Ag3PSe4 (space group Pmn2_1, orthorhombic) by r2SCAN meta-GGA -> calculated widest band gap in the vicinity of the Fermi level 0.841 eV, calculated occupied-unoccupied gap 0.841 eV
Ca2MnO3 (space group P-3m1, trigonal) by HSE06 hybrid DFT -> calculated widest band gap in the vicinity of the Fermi level 3.601 eV, calculated occupied-unoccupied gap 3.601 eV, maximum site-projected spin moment 4.572 Bohr magnetons
Hf2SnGeO8 (space group Cmm2, orthorhombic), N substitutional on O (site 4 of 4), 1 out of 32 by HSE06 hybrid DFT -> calculated widest band gap in the vicinity of the Fermi level 3.386 eV, calculated occupied-unoccupied gap 3.386 eV, total spin magnetic moment of the cell 1 Bohr magnetons, maximum site-projected spin moment 0.733 Bohr magnetons
Pb3HfZr2O9 (space group P3m1, trigonal), Sr substitutional on Pb (site 3 of 3), 1 out of 9 by HSE06 hybrid DFT -> calculated widest band gap in the vicinity of the Fermi level 4.425 eV, calculated occupied-unoccupied gap 4.425 eV
Al2Te2ClBr (space group Cm, monoclinic), neutral Al vacancy defect (next to 1 Br), supercell of 36 atoms by r2SCAN meta-GGA -> calculated widest band gap in the vicinity of the Fermi level 1.528 eV, calculated occupied-unoccupied gap 0.000 eV
tetradymite-type Bi2Se2Te by r2SCANh -> calculated widest band gap in the vicinity of the Fermi level 1.462 eV, calculated occupied-unoccupied gap 1.462 eV; vs expt.: Bi2Se2Te (alloy, R-3m): band gap = 0.25 eV (ARPES at 10-80 K)
Ti2Ru3Sb2 (space group R3m, rhombohedral), neutral Ti vacancy defect (7-fold site), supercell of 28 atoms by r2SCAN+D3(BJ)-ATM -> calculated widest band gap in the vicinity of the Fermi level 0.212 eV, calculated occupied-unoccupied gap 0.000 eV
MgZn2O3 (space group P-3m1), Mn substituting for Zn (site 2 of 2), 1 in 16 by B1WC (remark: doubtful) -> calculated widest band gap in the vicinity of the Fermi level 1.606 eV; vs expt.: MgZn2O3 (alloy, P63mc): band gap = 3.99 eV (film, optical transmission)